DFT results

PBE+D3(BJ) gives substitutional scandium on the titanium site in hexagonal titanium molybdenum sulfide (TiMoS4) (space group No. 187) (site fraction 1/4) a density of states within about 0.4 eV of the Fermi level of 0.173 states/eV per atom.
PBE+D3(BJ) gives cubic ordered CdTe0.25Se0.75 (space group No. 215) (remark: doubtful: it includes the strain energy of another functional's geometry) an energy of mixing from CdTe and CdSe in the F-43m structure of 9.743 meV/atom.
r2SCAN+rVV10 gives the (100) surface plane of orthorhombic HInO2 (space group No. 31) (16.7 Å thick) a surface energy of 1.58 J/m².
GGA-PBE predicts that substitutional ruthenium on the nickel site in CaF2-type NiSi2 (site fraction 1/8) has a density of states within about 0.4 eV of the Fermi level of 0.277 states/eV per atom.
rev-vdW-DF2 gives substitutional chromium on the tungsten site in trigonal WMoSe2Te2 (space group No. 156) (site fraction 1/4) (remark: doubtful) a lattice constant a of 3.412 Å, a lattice constant c of 13.55 Å, a mean distance from the doped site to its 6 nearest neighbours of 2.569 Å and a change in volume per atom of -0.715 %.
r²SCAN predicts that the (11-20) surface of Zn5S2Te3 (space group R3m) (6.1 Å film) has an electron affinity of 3.52 eV.
r2SCAN+D3(BJ) gives the (110) surface of zinc-blende AlP (space group F-43m) (15.5 Å film) an ionization potential of 6.01 eV.
vdW-DF-cx gives orthorhombic NbWS3Te (space group No. 25) a theoretical band gap of 0.00 eV.
MS2 gives the (110) surface plane of zinc-blende GaP (space group No. 216) (11.5 Å thick) an electron affinity of 4.26 eV. In experiments on it, the electron affinity is 3.74 eV ((110) face, photoemission ionisation energy less the band gap).
DFT-LDA predicts that ZB GaAs has a highest zone-centre vibration of the computed cell of 271.6 cm⁻¹.
SevenNet-l3i5 (machine-learned potential) predicts that substitutional zirconium on the hafnium site (next to 6 N) in rhombohedral Hf3TaC2N2 (space group No. 166) (site fraction 1/12) has a substitution energy of 0.30 eV.
PBE+D3(BJ) predicts that trigonal zirconium telluride (ZrTe2) (space group No. 164) has a density of states within about 0.2 eV of the Fermi level of 0.337 states/eV per atom and a mean Fermi velocity of 5.362 10⁵ m/s.
PBE+D3(BJ) predicts that a freestanding sheet of rhombohedral SbScSe2Te (space group No. 160) (1-layer) has a theoretical smallest direct gap of 0.608 eV.
PBE+D3(BJ) gives a freestanding sheet of monoclinic titanium tin selenide (TiSnSe4) (space group No. 11) (layer count 2) an electron affinity of 5.37 eV.
r²SCAN predicts that a neutral vacancy on the palladium sublattice (10-fold site) in hexagonal Pd6AlBBi (space group No. 174) (27-atom simulation cell) has a density of states within about 0.4 eV of the Fermi level of 0.336 states/eV per atom.
GGA-PBE predicts that the (11-20) surface plane of rhombohedral hafnium tantalum oxide (HfTaO4) (space group No. 166) (3.5 Å thick) has a work function of 2.78 eV.
rVV10 predicts that trigonal Sc2Ge2Se2S3 (space group No. 156) has a mean electron mass of 0.31 electron masses.
PBEsol+D3(BJ) gives a neutral vacancy on the sulfur sublattice (site 2 of 2) in orthorhombic Li3BS3 (space group No. 62) (28-atom supercell, referenced to the pure elements) (remark: doubtful: it includes the strain energy of another functional's geometry) a defect formation energy of 4.41 eV.
DFT-LDA gives the (100) surface of Ni2GeSi (space group Pmn21) (5.0 Å film) a density of states within about 0.2 eV of the Fermi level of 0.497 states/eV per atom.
DFT-LDA predicts that a sheet of WMoSe4 (space group Pm) (2 layers) (remark: doubtful) has an electron affinity of 4.16 eV.
DFT-LDA gives HfZr3Se8 (space group P-3m1) a volume of 23.3 Å³ per atom.
GGA-PBEsol predicts that the (110) surface plane of cubic Lu-Re-Ni-Al compound LuReNiAl (space group No. 216) (8.9 Å thick) has a density of states within about 0.2 eV of the Fermi level of 1.043 states/eV per atom.
PBE+D3(BJ) gives a neutral S vacancy (site 3 of 3) in Mo2S3Se (space group P3m1) (24-atom cell, from the pure elements) a defect formation energy of 3.45 eV.
SCAN predicts that substitutional antimony on the tellurium site in a sheet of molybdenum telluride (MoTe2) (12.5% Sb doping) (remark: doubtful: the moment doesn't fit the electron count, so bands are partly filled on this k-mesh) has a net spin moment of the cell of 0.750 μB and a largest spin moment on one atom of 0.148 μB.